Q: What does PET-MAD-S 1.6 (machine-learned potential) give for trigonal PbMg7S6Se2 in P3m1, no. 156?
A: The average volume per atom is 24.9 Å³ per atom.

Task: estimate the PBEsol result for tetragonal palladium telluride Pd8Te in I4/mmm, no. 139 (+2.25% [110] uniaxial strain).
Answer: average volume per atom 15.2 Å³ per atom

Task: estimate the PET-OMat-S (machine-learned potential) result for rhombohedral titanium manganese oxide TiMnO3 in R3c, no. 161 (at p = 10 GPa).
Answer: average volume per atom 10.5 Å³ per atom
As measured, TiMnO3 (R-3) at ambient pressure has a volume of 10.89 Å³/atom (diffraction).

Task: estimate the PET-OMat-S (machine-learned potential) result for rhombohedral Ni2Cu4Al intermetallic in R3m, no. 160 (ε_biax = -2.4% in the (0001) plane).
Answer: average volume per atom 11.5 Å³ per atom

Task: estimate the HSE06 result for Ni2SiO4 in Fd-3m (-0.5% uniaxial strain along [111]).
Answer: average volume per atom 9.3 Å³ per atom
When unstrained Ni2SiO4 (Fd-3m) is measured, the volume is 9.30 Å³/atom (296 K, diffraction).

Q: What does HSE06 give for orthorhombic Mg2SbAs3 in Cmc21, no. 36 (at p = 1.5 GPa)?
A: The average volume per atom is 26.7 Å³ per atom.

Q: What does r2SCAN give for orthorhombic Cu3Ag2Zn intermetallic in Cmmm, no. 65?
A: The average volume per atom is 13.8 Å³ per atom.

Task: estimate the LDA result for orthorhombic NiOBr in Pmmn, no. 59 (remark: doubtful).
Answer: average volume per atom 14.9 Å³ per atom

Q: What does SevenNet-0 (machine-learned potential) give for black orthorhombic CsPbI3 (ε_biax = +1.5% in the (001) plane)?
A: The average volume per atom is 50.2 Å³ per atom.
In the lab, unstrained CsPbI3 (Pnma) shows a volume of 47.46 Å³/atom (295 K, diffraction).

Task: estimate the PET-MAD-S 1.6 (machine-learned potential) result for rhombohedral CdGa4Sb4Se in R3m, no. 160 (ε_biax = -1.6% in the (0001) plane).
Answer: average volume per atom 28.3 Å³ per atom

Q: What does PET-MAD-S 1.6+D3(BJ) (machine-learned potential) give for monoclinic C6H8N2 in P21/c, no. 14 (at p = 3 GPa)?
A: The average volume per atom is 7.4 Å³ per atom.
Measurements on C6H8N2 (P21/c) at ambient pressure find a volume of 9.22 Å³/atom (183 K, diffraction).

Q: What does PBEsol give for monoclinic indium oxide In2O3 in C2/m, no. 12 (at p = 8 GPa)?
A: The average volume per atom is 11.8 Å³ per atom.
In the lab, In2O3 (R-3c) at ambient pressure shows a volume of 12.61 Å³/atom (diffraction).

Task: estimate the LDA result for monoclinic hafnium titanium tungsten carbide Hf2TiWC4 in C2/m, no. 12.
Answer: average volume per atom 10.8 Å³ per atom

Task: estimate the PBEsol result for ScBi in Pm-3m.
Answer: average volume per atom 24.7 Å³ per atom

Q: What does PET-OMat-S (machine-learned potential) give for tetragonal Nb2Al intermetallic in I4/mmm, no. 139?
A: The average volume per atom is 17.7 Å³ per atom.

Q: What does PBEsol give for tetragonal cesium beryllium arsenide CsBe4As3 in P4/mmm, no. 123 (-1.5% [001] uniaxial strain)?
A: The average volume per atom is 18.1 Å³ per atom.

Q: What does PBEsol give for monoclinic Mo5Ni2 intermetallic in C2/m, no. 12 (at p = 3 GPa)?
A: The average volume per atom is 13.9 Å³ per atom.

Q: What does PBEsol give for RuZrNbN2 in R3m (-1% uniaxial strain along [0001])?
A: The average volume per atom is 12.1 Å³ per atom.

Task: estimate the r2SCAN result for tetragonal NbRu5PtAl5 intermetallic in I-4m2, no. 119.
Answer: average volume per atom 13.8 Å³ per atom

Task: estimate the r2SCAN result for monoclinic lithium chromium hydride Li3CrH6 in C2/m, no. 12.
Answer: average volume per atom 8.2 Å³ per atom

Q: What does r2SCAN give for monoclinic niobium arsenide NbAs2 in C2/m, no. 12 (ε_biax = -2% in the (100) plane)?
A: The average volume per atom is 17.7 Å³ per atom.
As measured, unstrained NbAs2 (C2/m) has a volume of 18.01 Å³/atom (295 K, diffraction).

Task: estimate the r²SCAN+D3(BJ) result for trigonal InAl5SbAs5 in P3m1, no. 156.
Answer: average volume per atom 24.5 Å³ per atom

Task: estimate the PBEsol result for BaMn4O7 in P63/m (remark: not the ground state).
Answer: average volume per atom 12.8 Å³ per atom

Q: What does HSE06 give for orthorhombic Ir3SiO8 in Immm, no. 71?
A: The average volume per atom is 9.8 Å³ per atom.

Q: What does PBEsol give for hexagonal Y8Pd intermetallic in P-62m, no. 189 (ε_biax = -1.6% in the (0001) plane)?
A: The average volume per atom is 28.1 Å³ per atom.

Q: What does r2SCAN give for orthorhombic CoPd3 intermetallic in Pmmn, no. 59?
A: The average volume per atom is 14.3 Å³ per atom.

Q: What does PET-OMat-S (machine-learned potential) give for tetragonal Mo4IrRhCu2 intermetallic in P4/mmm, no. 123?
A: The average volume per atom is 14.3 Å³ per atom.

Task: estimate the r²SCAN+SOC result for orthorhombic lanthanum tantalum oxide LaTaO4 in Pbca, no. 61 (ε_biax = +2.4% in the (001) plane).
Answer: average volume per atom 14.1 Å³ per atom
In experiments on unstrained LaTaO4 (Pbca), the volume is 13.66 Å³/atom (diffraction).

Q: What does PBEsol give for rhombohedral Be2Hg3Se2Te3 in R3m, no. 160?
A: The average volume per atom is 27.2 Å³ per atom.

Q: What does PBEsol give for hexagonal erbium phosphide ErP in P63/mmc, no. 194?
A: The average volume per atom is 22.3 Å³ per atom.

Q: What does PBEsol give for orthorhombic VMnCoPd intermetallic in Pmmm, no. 47 (remark: doubtful)?
A: The average volume per atom is 12.1 Å³ per atom.

Q: What does rVV10 give for orthorhombic CH4N2Te in Pnma, no. 62?
A: The average volume per atom is 13.6 Å³ per atom.